Relaxed structures from a DFT study of Sc on Dy's site in Dy2O3 (Ia-3)

They can include metastable forms and reference structures, such as a clean host or a free molecule. Learned potentials proposed many of the starting structures, and made any amorphous part.

A periodic cell (Dy31O48Sc), relaxed in DD-RSH-CAM:
80
Lattice="0 0 -10.5989 0 10.5989 0 10.5989 0 0" pbc="T T T"
Dy 7.988 2.267 -10.582
Dy 2.632 2.973 -10.589
O 9.184 9.276 -9.657
O 3.819 1.377 -9.554
O 6.81 3.919 -9.559
O 1.494 6.694 -9.564
O 9.659 1.411 -9.281
O 1.047 3.821 -9.225
O 6.353 6.808 -9.237
O 4.222 9.107 -9.236
O 1.319 9.659 -9.19
O 6.694 1.037 -9.106
O 3.925 4.248 -9.102
O 9.232 6.376 -9.108
Dy 5.312 2.649 -8.293
Dy 0.019 7.989 -8.333
Dy 2.97 0.013 -7.967
Dy 2.307 5.314 -7.951
Dy 7.617 5.306 -7.959
Dy 8.329 10.581 -7.991
Dy 0.012 2.635 -7.629
Dy 5.29 7.956 -7.62
O 1.375 1.048 -6.779
O 9.234 4.245 -6.81
O 3.924 6.352 -6.793
O 6.679 9.555 -6.816
O 4.248 1.499 -6.675
O 6.351 3.808 -6.677
O 1.042 6.811 -6.681
O 9.56 9.102 -6.697
O 9.106 1.365 -6.378
O 1.498 3.925 -6.352
O 6.79 6.674 -6.357
O 3.79 9.234 -6.356
Dy 5.298 0 -5.303
Dy 2.65 2.307 -5.287
Dy 7.954 2.982 -5.31
Dy 5.299 5.3 -5.301
Dy 10.598 5.298 -5.302
Dy 2.641 7.616 -5.295
Dy 7.947 8.29 -5.314
Dy -0.001 10.597 -5.301
O 9.099 6.672 -4.253
O 6.807 1.363 -4.247
O 3.807 3.925 -4.248
O 1.492 9.232 -4.225
O 1.036 1.495 -3.906
O 9.554 3.786 -3.922
O 4.244 6.791 -3.927
O 6.347 9.1 -3.93
O 3.919 1.042 -3.79
O 6.672 4.244 -3.81
O 1.361 6.354 -3.793
O 9.221 9.551 -3.824
Dy 5.304 2.641 -2.984
Dy 10.583 7.965 -2.973
Dy 8.289 5.287 -2.655
Dy 2.267 0.018 -2.613
Dy 2.979 5.292 -2.645
Dy 7.627 10.582 -2.635
Dy 10.579 2.61 -2.272
Dy 5.286 7.949 -2.311
O 1.364 4.223 -1.496
O 6.67 6.348 -1.501
O 3.904 9.561 -1.498
O 9.276 0.943 -1.416
O 6.376 1.494 -1.369
O 4.244 3.792 -1.367
O 9.55 6.776 -1.379
O 0.944 9.185 -1.325
O 9.101 3.905 -1.041
O 3.785 6.68 -1.046
O 6.776 9.222 -1.049
O 1.409 1.319 -0.943
Dy 5.298 0.001 -0.003
Sc 10.597 0.003 0
Dy 5.298 5.3 -0.001
Dy 10.598 5.298 -0.002
Dy 7.965 7.626 -0.017
Dy 2.609 8.33 -0.02

A periodic cell (Dy31O48Sc, charge -2), relaxed in DD-RSH-CAM:
80
Lattice="0 0 -10.5989 0 10.5989 0 10.5989 0 0" pbc="T T T"
Dy 7.994 2.288 -10.578
Dy 7.958 7.647 -10.597
Dy 5.356 10.582 -10.597
Sc 0.086 0.086 -10.514
Dy 2.519 2.907 -10.401
O 3.998 1.412 -9.699
O 6.809 3.941 -9.559
O 1.508 6.723 -9.552
O 9.183 9.285 -9.615
O 9.603 1.427 -9.268
O 0.901 3.998 -9.188
O 6.338 6.83 -9.234
O 4.23 9.145 -9.236
O 1.331 9.603 -9.172
O 6.722 1.047 -9.091
O 3.911 4.304 -9.106
O 9.221 6.413 -9.109
Dy 5.296 2.674 -8.315
Dy 0.02 7.994 -8.312
Dy 2.906 0.198 -8.08
Dy 7.626 5.317 -7.955
Dy 8.336 10.595 -7.968
Dy 2.283 5.297 -7.925
Dy 0.198 2.519 -7.692
Dy 5.254 7.986 -7.612
O 9.225 4.29 -6.796
O 3.916 6.357 -6.78
O 6.684 9.547 -6.814
O 4.304 1.493 -6.688
O 6.357 3.82 -6.682
O 1.04 6.81 -6.658
O 9.559 9.098 -6.664
O 1.411 0.901 -6.601
O 9.144 1.363 -6.369
O 1.492 3.911 -6.295
O 6.776 6.68 -6.349
O 3.803 9.225 -6.31
Dy 2.674 2.284 -5.302
Dy 7.985 2.987 -5.345
Dy 5.29 5.29 -5.309
Dy 10.587 5.28 -5.309
Dy 2.644 7.627 -5.282
Dy 7.946 8.281 -5.307
Dy 5.29 10.588 -5.319
Dy 10.582 0.002 -5.243
O 6.83 1.365 -4.261
O 3.819 3.917 -4.242
O 9.095 6.668 -4.245
O 1.49 9.221 -4.186
O 1.047 1.508 -3.876
O 9.547 3.785 -3.915
O 4.25 6.777 -3.919
O 6.354 9.096 -3.932
O 3.94 1.04 -3.79
O 6.68 4.25 -3.822
O 1.364 6.339 -3.769
O 9.216 9.514 -3.782
Dy 5.316 2.644 -2.973
Dy 0.002 7.958 -2.952
Dy 8.281 5.293 -2.653
Dy 2.288 0.021 -2.605
Dy 7.646 0.002 -2.641
Dy 2.986 5.254 -2.613
Dy 10.595 2.631 -2.262
Dy 5.293 7.946 -2.318
O 1.363 4.23 -1.455
O 6.668 6.354 -1.503
O 3.935 9.559 -1.502
O 9.284 0.985 -1.416
O 6.413 1.491 -1.378
O 4.29 3.803 -1.374
O 9.514 6.817 -1.383
O 0.984 9.183 -1.314
O 3.785 6.684 -1.052
O 6.817 9.216 -1.085
O 1.427 1.331 -0.996
O 9.097 3.935 -1.04
Dy 5.279 5.29 -0.011
Dy 0.002 5.356 -0.017
Dy 2.63 8.337 -0.004

A periodic cell (Dy31O48Sc, charge +1, net moment 1 μB), relaxed in DD-RSH-CAM with forces of up to 0.13 eV/Å left:
80
Lattice="0 0 -10.5989 0 10.5989 0 10.5989 0 0" pbc="T T T"
Dy 2.627 2.956 -10.58
Dy 5.287 5.307 -10.596
Dy 10.585 5.297 -10.596
O 3.837 1.37 -9.552
O 6.799 3.924 -9.569
O 1.491 6.683 -9.558
O 9.179 9.368 -9.641
O 9.785 1.501 -9.355
O 0.996 3.776 -9.214
O 6.353 6.814 -9.234
O 4.225 9.102 -9.232
O 1.321 9.653 -9.219
O 6.741 1.054 -9.121
O 3.905 4.242 -9.1
O 9.23 6.409 -9.102
Dy 5.31 2.655 -8.29
Dy 0.02 7.999 -8.323
Dy 2.966 0.016 -7.97
Dy 7.616 5.312 -7.959
Dy 2.307 5.322 -7.945
Dy 8.245 10.528 -7.92
Dy 5.27 7.935 -7.615
Dy 0.061 2.703 -7.516
O 1.38 1.051 -6.765
O 9.237 4.271 -6.782
O 3.913 6.343 -6.794
O 6.671 9.542 -6.815
O 4.255 1.491 -6.675
O 6.352 3.812 -6.681
O 1.035 6.82 -6.678
O 9.532 9.09 -6.685
O 9.1 1.372 -6.453
O 6.781 6.67 -6.357
O 3.785 9.232 -6.36
O 1.506 3.942 -6.321
Dy 2.666 2.299 -5.276
Dy 7.941 2.988 -5.311
Dy 5.293 5.296 -5.299
Dy 10.591 5.324 -5.274
Dy 2.642 7.615 -5.29
Dy 7.935 8.264 -5.29
Dy -0.001 10.587 -5.303
Dy 5.283 10.59 -5.289
O 6.81 1.358 -4.257
O 3.804 3.921 -4.245
O 9.09 6.67 -4.235
O 1.484 9.233 -4.233
O 1.033 1.49 -3.908
O 9.552 3.778 -3.919
O 4.243 6.786 -3.927
O 6.343 9.093 -3.929
O 3.92 1.036 -3.79
O 6.673 4.243 -3.809
O 1.362 6.357 -3.783
O 9.22 9.551 -3.823
Dy 5.295 2.65 -2.996
Dy 10.578 7.953 -2.983
Dy 2.282 0.007 -2.633
Dy 2.977 5.284 -2.641
Dy 8.283 5.286 -2.644
Dy 7.62 10.573 -2.645
Dy 10.579 2.606 -2.267
Dy 5.286 7.938 -2.312
O 1.361 4.212 -1.48
O 6.674 6.351 -1.487
O 3.905 9.553 -1.496
O 9.269 0.939 -1.398
O 6.354 1.494 -1.385
O 4.241 3.781 -1.359
O 9.551 6.782 -1.369
O 0.953 9.158 -1.337
O 6.776 9.225 -1.05
O 9.089 3.896 -1.037
O 3.785 6.671 -1.048
O 1.406 1.285 -0.946
Dy 7.9 2.293 -0.056
Sc 0.056 10.501 -0.102
Dy 7.959 7.638 -0.017
Dy 2.632 8.309 -0.016
Dy 5.291 10.584 -0.006

A periodic cell (Dy31O48Sc, charge +1, net moment 1 μB), relaxed in HSE06:
80
Lattice="0 0 -10.5989 0 10.5989 0 10.5989 0 0" pbc="T T T"
Dy 5.306 0.011 -10.594
Dy 7.965 2.288 -10.583
Dy 2.646 2.965 -10.58
Dy 0.017 5.295 -10.598
Dy 2.68 8.315 -10.557
Sc 10.538 0.077 -10.504
O 3.819 1.372 -9.551
O 6.815 3.929 -9.554
O 1.511 6.698 -9.564
O 9.174 9.301 -9.641
O 9.643 1.445 -9.259
O 1.047 3.811 -9.23
O 6.355 6.821 -9.238
O 4.242 9.098 -9.22
O 1.329 9.653 -9.179
O 6.692 1.042 -9.1
O 3.925 4.249 -9.108
O 9.239 6.377 -9.115
Dy 5.312 2.659 -8.29
Dy 0.018 7.985 -8.328
Dy 2.983 0.023 -7.953
Dy 2.313 5.311 -7.953
Dy 7.618 5.313 -7.957
Dy 8.316 10.593 -7.962
Dy 0.021 2.648 -7.611
Dy 5.301 7.948 -7.602
O 1.379 1.046 -6.781
O 9.238 4.249 -6.816
O 3.929 6.347 -6.794
O 6.676 9.563 -6.811
O 4.258 1.509 -6.667
O 6.352 3.808 -6.671
O 1.046 6.821 -6.678
O 9.566 9.105 -6.69
O 9.108 1.37 -6.364
O 1.512 3.931 -6.356
O 6.8 6.678 -6.35
O 3.787 9.239 -6.339
Dy 5.315 0.007 -5.308
Dy 10.597 0.015 -5.304
Dy 2.661 2.329 -5.305
Dy 7.956 2.99 -5.309
Dy 0.009 5.281 -5.319
Dy 5.308 5.303 -5.298
Dy 2.663 7.602 -5.292
Dy 7.935 8.303 -5.318
O 9.097 6.666 -4.271
O 6.816 1.369 -4.244
O 3.816 3.928 -4.248
O 1.504 9.227 -4.177
O 1.057 1.509 -3.914
O 9.566 3.777 -3.92
O 4.254 6.79 -3.918
O 6.34 9.102 -3.925
O 3.928 1.051 -3.781
O 6.689 4.262 -3.796
O 1.366 6.331 -3.807
O 9.22 9.56 -3.832
Dy 10.552 7.918 -3.077
Dy 5.326 2.663 -2.987
Dy 2.342 0.053 -2.688
Dy 8.299 5.285 -2.656
Dy 2.989 5.283 -2.643
Dy 7.622 10.584 -2.631
Dy 10.579 2.605 -2.276
Dy 5.293 7.943 -2.304
O 1.371 4.19 -1.499
O 6.697 6.353 -1.501
O 3.865 9.549 -1.489
O 9.27 0.953 -1.394
O 6.368 1.502 -1.366
O 4.252 3.783 -1.363
O 9.618 6.838 -1.377
O 0.834 9.114 -1.265
O 1.431 1.229 -0.962
O 9.102 3.922 -1.038
O 3.794 6.674 -1.031
O 6.769 9.228 -1.041
Dy 5.31 5.296 0
Dy 7.967 7.635 -0.013

A periodic cell (Dy31O48Sc, charge +1, net moment 1 μB), relaxed in DD-RSH-CAM:
80
Lattice="0 0 -10.5989 0 10.5989 0 10.5989 0 0" pbc="T T T"
Dy 5.309 0.014 -10.594
Dy 7.968 2.289 -10.585
Dy 2.642 2.96 -10.583
Sc 10.541 0.094 -10.499
Dy 2.697 8.306 -10.543
O 6.814 3.928 -9.552
O 1.504 6.702 -9.564
O 9.188 9.304 -9.65
O 3.824 1.372 -9.548
O 9.645 1.443 -9.259
O 1.051 3.817 -9.23
O 6.357 6.817 -9.237
O 4.245 9.105 -9.215
O 1.33 9.657 -9.197
O 6.695 1.045 -9.103
O 3.924 4.248 -9.112
O 9.239 6.385 -9.118
Dy 5.313 2.661 -8.288
Dy 0.019 7.991 -8.326
Dy 2.978 0.024 -7.953
Dy 2.316 5.314 -7.955
Dy 7.622 5.315 -7.958
Dy 8.318 10.591 -7.966
Dy 0.023 2.647 -7.615
Dy 5.302 7.948 -7.604
O 1.38 1.047 -6.775
O 9.238 4.243 -6.815
O 3.926 6.354 -6.788
O 6.68 9.561 -6.809
O 4.256 1.506 -6.67
O 6.356 3.814 -6.673
O 1.048 6.82 -6.678
O 9.566 9.111 -6.69
O 9.115 1.367 -6.367
O 1.508 3.931 -6.361
O 6.794 6.678 -6.354
O 3.79 9.241 -6.34
Dy 0.001 0.011 -5.299
Dy 5.318 0.007 -5.311
Dy 2.663 2.335 -5.308
Dy 7.956 2.985 -5.31
Dy 0.006 5.28 -5.322
Dy 5.307 5.303 -5.299
Dy 2.657 7.611 -5.29
Dy 7.935 8.3 -5.322
O 9.093 6.659 -4.274
O 6.813 1.368 -4.241
O 3.819 3.928 -4.244
O 1.502 9.23 -4.144
O 1.063 1.509 -3.915
O 9.562 3.779 -3.922
O 4.247 6.787 -3.919
O 6.343 9.106 -3.925
O 3.934 1.058 -3.788
O 6.687 4.257 -3.804
O 1.365 6.329 -3.813
O 9.219 9.552 -3.834
Dy 10.538 7.898 -3.082
Dy 5.329 2.665 -2.982
Dy 2.359 0.078 -2.685
Dy 8.295 5.28 -2.653
Dy 2.985 5.283 -2.642
Dy 7.628 10.585 -2.631
Dy 10.58 2.604 -2.275
Dy 5.29 7.943 -2.309
O 1.371 4.192 -1.495
O 6.692 6.356 -1.5
O 3.857 9.545 -1.48
O 9.276 0.948 -1.386
O 6.373 1.497 -1.365
O 4.248 3.786 -1.363
O 9.601 6.82 -1.383
O 0.809 9.092 -1.247
O 1.422 1.232 -0.962
O 9.107 3.915 -1.042
O 3.798 6.675 -1.033
O 6.765 9.228 -1.047
Dy 0.01 5.296 -0.002
Dy 5.311 5.296 -0.001
Dy 7.968 7.637 -0.016
